rhombohedral VTa2HfC3 [R3m, rhombohedral], (0001) plane strained biaxially by -1%; PBEsol; density of states N(E) averaged over approximately E_F ± 0.2 eV 0.721 states/eV per atom; energy relative to the unstrained structure 3.272 meV/atom; average in-plane normal stress (+ tensile, − compressive) -4.550 GPa
tetragonal ZnNi2Ti [P4/mmm, tetragonal]; PET-OMat-S (machine-learned potential) (remark: without LO-TO splitting); highest Γ-point phonon frequency 290 cm⁻¹
rhombohedral Mo4TeS7 [R3m, rhombohedral]; rev-vdW-DF2; formation energy per atom -0.93 eV/atom
TiNi2B4 [Immm]; MACE-MPA-0 (machine-learned potential); formation energy per atom -0.57 eV/atom
cubic Co2VSi [Fm-3m, cubic]; HSE06; calculated band gap 0.00 eV
wolframite-type NbInO4, (001) plane strained biaxially by +2%, remaining dimensions unchanged; MGGAC; m_h* (harmonic average over directions) 2.074 m_e
cubic CsAsCl6 [F-43m, cubic]; PBEsol (remark: doubtful); mean electronic dielectric constant ε_∞ 2.755; n_avg (long-wavelength limit, mean over directions) 1.660
hexagonal Al5Mo [P6322, hexagonal]; HSE06; cell volume per atom 15.2 Å³/atom [observed: volume = 15.43 Å³/atom (diffraction)]
tetragonal AgFeO4 [I-4, tetragonal]; r2SCAN+rVV10; net spin moment 0.18 μ_B/atom
orthorhombic Ni4Co3Fe [Immm, orthorhombic], (100) plane strained biaxially by -0.8%; PBEsol; net spin moment 1.23 μ_B/atom
ZrCo2P2 [P-3m1]; HSE06; calculated band gap 0.00 eV
Sn2As2Te5 [P-3m1], -1.5% biaxial strain in the (0001) plane; LDA (VWN); calculated band gap 0.24 eV
orthorhombic Zr3Se [Cmcm, orthorhombic], uniaxial strain ε = +3% along [010]; r2SCAN; maximum distance from Se to its first-shell neighbors 3.049 Å; average lateral strain -0.792 %
triclinic C28H30O2S2 [P-1, triclinic]; rVV10; cell volume per atom 9.2 Å³/atom [observed: volume = 9.95 Å³/atom (293 K, diffraction)]
monoclinic C3H3BrN2O3 [P21/m, monoclinic]; rVV10 (remark: without LO-TO splitting); highest Γ-point phonon frequency 3113 cm⁻¹
monoclinic Ni4PdCo3 [C2/m, monoclinic], external pressure of 2.5 GPa; PET-OMat-S (machine-learned potential); cell volume per atom 11.3 Å³/atom